DFT results

Formula, Space group, Case, Method, Remark, Result, experiment
Cs2Pd3Te4, Fmmm, -, r²SCAN+rVV10, -, volumetric mass density 6.18 g/cc; formation energy ΔEcp relative to the most competing phases -32 meV atom⁻¹; atomization energy per atom 3.52 eV/atom, -
Nb3MoBS4, I4/mcm, -, r2SCAN meta-GGA, -, net magnetization 0.00 μB per atom, -
BiAsO₃, "P2₁/m, no. 11", -, r²SCAN+rVV10, -, computed bandgap energy 2.77 eV, -
NbW₄, "I4/m, no. 87", -, r2SCAN meta-GGA, -, volumetric mass density 16.92 g/cc; formation energy ΔEcp relative to the most competing phases 9 meV atom⁻¹; atomization energy per atom 7.71 eV/atom; DOS at the Fermi level 0.36 per eV per atom, -
MgCN2, I-42d, -, r²SCAN+rVV10, -, volumetric mass density 3.52 g/cc; formation energy ΔEcp relative to the most competing phases 538 meV atom⁻¹; atomization energy per atom 5.03 eV/atom, -
Lu₂RuAl, "Fm3̄m, no. 225", (3 1 1) slab, r2SCAN meta-GGA, -, work function Φ 3.29 eV, -
SrMg₂As₂, "P3̄m1, no. 164", "face: (0 1 1), atoms: as cut", a search for surface states (r²SCAN), -, computed portion of the bandgap spanned by surface states 0.07 eV; computed energy by which filled surface states extend into the bandgap 0.01 eV; computed extent of unoccupied surface states into the band gap 0.06 eV, -
PdPt₃Sn₄, "P3̄m1, no. 164", -, r2SCAN meta-GGA, -, compression modulus 137 GPa, -
Zn₄In₂O₇, "P6₃/mmc, no. 194", -, HSE06 hybrid DFT, -, computed bandgap energy 2.27 eV, -
MgV₂O₄(OH)₂, "Pnma, no. 62", -, r2SCAN meta-GGA, -, volumetric mass density 3.63 g/cc; formation energy ΔEcp relative to the most competing phases 15 meV atom⁻¹; atomization energy per atom 5.27 eV/atom, -
ordered In₀.₅Ga₀.₅N, "P4̄m2, no. 115", -, HSE06 hybrid DFT, -, computed min. direct gap 1.11 eV; computed SOC-corrected band gap 1.11 eV; volumetric mass density 6.63 g/cc; formation energy ΔEcp relative to the most competing phases 96 meV atom⁻¹, "In0.5Ga0.5N (alloy, wurtzite, P63mc): band gap = 1.75 eV (film, 295 K, optical absorption)"
Sr₂Zn₃O₅, "Immm, no. 71", -, HSE06 hybrid DFT, -, mean atomic volume 13.0 Å³ per atom, -
V₅S₉, "P1̄, no. 2", -, r2SCAN meta-GGA, the magnetic order is undecided, maximum on-site magnetic moment 1.82 Bohr magnetons; magnetic polarization J 0.33 T; Fermi-level spin polarization magnitude 100 %; energetic preference for ferromagnetism over the lowest-lying alternative ordering 4 meV per magnetic atom, -
Cs₂NaLi₄SbTe₂, "R3m, no. 160", -, HSE06+D3, -, net magnetization 0.00 μB per atom, -
As₂Se₂S, "P2₁/m, no. 11", -, r²SCAN+rVV10, -, heat of formation -0.11 eV/atom, -
Ti4Os5Ge, R-3m, (11-20) surface, r2SCAN meta-GGA, -, surface energy 2.94 J m⁻², -
MnUO₄, "Cmmm, no. 65", -, r²SCAN+U, -, computed bandgap energy 0.66 eV, -
In₁₂GeSi₁₂Se₃₅, "Cm, no. 8", -, r²SCAN+rVV10, -, maximum on-site magnetic moment 0.32 Bohr magnetons; magnetic polarization J 0.00 T; energetic preference for ferromagnetism over the lowest-lying alternative ordering -24 meV per magnetic atom, -
TiRu7O16, Immm, -, r2SCAN meta-GGA, -, computed bandgap energy 0.00 eV, -
CsLiAl₃SbTe₄, "Pmm2, no. 25", -, optB86b-vdW, -, mean atomic volume 32.3 Å³ per atom, -
CoSc₅S₄, "I4/m, no. 87", (0 0 1) slab, r2SCAN meta-GGA, -, r2SCAN molecular adsorption energy of NH₃ -0.99 eV, -
1T-TiSe₂, -, -, r²SCAN+D4, -, exfoliation energy 17.6 meV Å⁻², -
2H-WS₂, -, neutral vacancy on the S sublattice, r²SCAN+D4, -, net magnetic moment of the vacancy supercell relative to the pristine supercell 0.00 Bohr magnetons, -
V₄Mn₅Co, "C2/m, no. 12", -, r2SCAN meta-GGA, -, shear modulus 89 GPa; Young's modulus of elasticity 211 GPa, -
Er₂RhAs₂, "P6₃/mmc, no. 194", -, r²SCAN+rVV10, -, mean atomic volume 20.3 Å³ per atom, -
Y₇H₂O₇F₅, "R3, no. 146", -, r2SCAN meta-GGA, -, mean atomic volume 13.0 Å³ per atom, -
Zn₅S₃F₄, "P4̄m2, no. 115", -, r²SCAN+rVV10, -, compression modulus 85 GPa, -
Cs₂AgBr₃, "Pnma, no. 62", -, r²SCAN+rVV10, -, heat of formation -1.52 eV/atom, -
Ti4Hg4Zn3, I4/mmm, -, r2SCAN meta-GGA, -, net magnetization 0.00 μB per atom, -
anatase-type ZrO₂, -, (1 0 1) slab, "PET-MAD, on structures that it relaxed and DFT didn't", "on (101), O next to Zr, H to O and Zr", "energy barrier for H₂O(ads) dissociation from a machine learning force field (MLFF), with structures optimised by the same model 0.36 eV; transition-state energy for H₂O dissociation (MLIP energies and geometries) -0.49 eV", -
BaAg₂GeS₄, "I4̄2m, no. 121", (0 0 1) slab, r2SCAN meta-GGA, may be polar, surface energy 0.73 J m⁻², -
ScNi4In, F-43m, "(311) surface, no spin", r2SCAN meta-GGA, -, surface energy 1.92 J m⁻², -